compound & symmetry & system & theory & remark & result & experimental value \\
\hline
NaYAsBr & R3m, no. 160 & - & LDA & - & ε(0) 14.3 & - \\
ordered Cd$_{0.75}$Zn$_{0.25}$S & P$\bar{4}$3m, no. 215 & biaxially strained by +1% in the (001) plane & revPBE+U & - & computed band gap E$_g$ 1.50 eV & - \\
rock salt ScAs & - & - & MACE-MPA-0 (machine-learned potential) & - & V/N 20.7 A^3/atom & volume = 20.39 Å³/atom (diffraction) \\
SnGeSi4O12 & C2 & -2% biaxial strain in the (001) plane & LDA & - & computed band gap E$_g$ 3.52 eV & - \\
K$_2$S$_3$ & Cmc2$_1$, no. 36 & biaxially strained by +3% in the (001) plane & PBEsol & - & ε(0) 8.0 & - \\
ordered GaP$_{0.75}$Sb$_{0.25}$ & R3m, no. 160 & - & HSE06+D4 & - & computed band gap E$_g$ 0.50 eV & - \\
rutile TiO$_2$ & - & - & revPBE & doubtful: it includes the strain energy of another functional's geometry & formation energy -2.84 eV per atom & formation enthalpy = -944 kJ/mol (rutile, 298 K) \\
NiCrO$_4$ & Cmcm, no. 63 & biaxially strained by +1.6% in the (001) plane, cell otherwise fixed & LDA & - & average distance from each atom to its closest neighbor 1.698 angstrom; shortest bond length from Ni to its first coordination sphere 1.882 angstrom; maximum first-shell Ni–neighbour separation r$_{max}$ 1.988 angstrom & - \\
Fe$_2$Co$_5$Pt$_3$ & P3m1, no. 156 & - & SevenNet-0 (machine-learned potential) & without LO-TO splitting & highest Γ-point phonon frequency 313 cm^-1 & - \\
Na$_2$PtGeO$_4$ & P$\bar{3}$m1, no. 164 & - & PBEsol & - & formation energy -0.87 eV per atom & - \\
PdNiSi & P3m1, no. 156 & - & MACE-MPA-0 (machine-learned potential) & - & Voigt–Reuss–Hill shear modulus 40.20 GPa; polycrystalline Young's modulus (Hill) 110.1 GPa; stiffness matrix element C11 243.8 GPa; stiffness matrix element C12 161.3 GPa; stiffness matrix element C13 119.0 GPa; stiffness matrix element C33 126.0 GPa & - \\
ordered AlP$_{0.75}$As$_{0.25}$ & Amm2, no. 38 & +1.2% strain applied along the [010] axis & LDA & - & directionally averaged hole effective mass (harmonic mean) 0.317 m_0 & - \\
NbGeO4 & I-4m2 & - & PET-OMAD-S (machine-learned potential) & - & wavenumber of the lowest-lying optical phonon at the Brillouin zone centre (negative if imaginary) 148.7 cm^-1 & - \\
Sc$_4$InAl$_3$N$_8$ & C2/m, no. 12 & +1% strain applied along the [100] axis & PBEsol & - & computed lowest direct band-gap energy E$_{dir}$ 1.439 eV & - \\
zinc blende TaC & - & - & PBEsol & - & V/N 13.7 A^3/atom & TaC (Fm-3m): volume = 11.04 Å³/atom (diffraction) \\
Ge$_3$C & P3m1, no. 156 & - & r2SCAN & - & mean density of states in a window of roughly ±0.2 eV centred on E$_F$ 0.144 states/eV per atom; average band velocity magnitude at E$_F$ 4.027 10⁵ m/s & - \\
NiVSbO$_6$ & Cc, no. 9 & - & SevenNet-l3i5 (machine-learned potential) & not the ground state & wavenumber of the lowest-lying optical phonon at the Brillouin zone centre (negative if imaginary) 65.53 cm^-1 & - \\
InGa3AlP5 & R3m & +0.75% biaxial strain in the (0001) plane & PBEsol & without LO-TO splitting & highest Γ-point phonon frequency 447 cm^-1 & - \\
ordered Sn$_{0.5}$Ge$_{0.25}$Si$_{0.25}$ & C2/m, no. 12 & biaxially strained by +4.5% in the (100) plane & PW91 & - & ΔE vs. the undeformed cell 38.03 meV/atom; average in-plane normal stress (+ tensile, − compressive) 4.345 GPa & - \\
delta-WN & P$\bar{6}$m2, no. 187 & - & PBEsol & - & mean density of states in a window of roughly ±0.2 eV centred on E$_F$ 0.503 states/eV per atom; average band velocity magnitude at E$_F$ 7.188 10⁵ m/s; relative total energy (P63mc phase taken as zero) 110.4 meV/atom & - \\
GaAl$_2$AsSb$_2$ & P3m1, no. 156 & biaxially strained by -0.75% in the (0001) plane & LDA & - & wavenumber of the lowest-lying optical phonon at the Brillouin zone centre (negative if imaginary) 45.39 cm^-1 & - \\
Ba$_2$TiOF$_6$ & Cc, no. 9 & -3% strain applied along the [010] axis & PBEsol & - & V/N 15.1 A^3/atom & unstrained Ba2TiOF6 (Cc): volume = 15.49 Å³/atom (diffraction) \\
AlB$_5$P$_6$ & P$\bar{6}$2m, no. 189 & - & rVV10 & - & V/N 18.0 A^3/atom & - \\
MoVS$_3$Te & P3m1, no. 156 & biaxially strained by +2.4% in the (0001) plane & LDA & - & magnetic moment per atom 0.06 μB per atom & - \\
ScCrFeCoO$_6$ & R3, no. 146 & +2.25% [1$\bar{1}$00]/[0001] shear strain & HSE06 & - & largest local spin magnetic moment μ$_{spin}$ 3.997 μB & - \\
AgCuCl$_2$ & P3m1, no. 156 & biaxially strained by +2.4% in the (0001) plane & MACE-MPA-0+D3(BJ) (machine-learned potential) & without LO-TO splitting & highest Γ-point phonon frequency 250 cm^-1 & - \\
GaAl$_2$P$_3$ & Cm, no. 8 & - & CHGNet 0.3.0 (machine-learned potential) & - & V/N 20.9 A^3/atom & - \\
In$_3$GaSbP$_3$ & R3m, no. 160 & biaxially strained by -1% in the (0001) plane & LDA & without LO-TO splitting & highest Γ-point phonon frequency 319 cm^-1 & - \\
Sr$_5$Fe$_2$V$_3$O$_{14}$ & P$\bar{3}$m1, no. 164 & - & PBE+U & - & unit-cell parameter a 5.780 angstrom; c 11.71 angstrom & - \\
Sn6O & P-31c & - & r2SCAN & - & mean density of states in a window of roughly ±0.4 eV centred on E$_F$ 0.452 states/eV per atom & - \\
AlB$_3$N$_4$ & Imm2, no. 44 & pressure: 2 GPa & GFN1-xTB (tight binding) & - & CBM effective mass 0.86 m_0 & - \\
Li2CdSnSi2 & R3m & - & LDA & - & mean density of states in a window of roughly ±0.2 eV centred on E$_F$ 0.172 states/eV per atom & - \\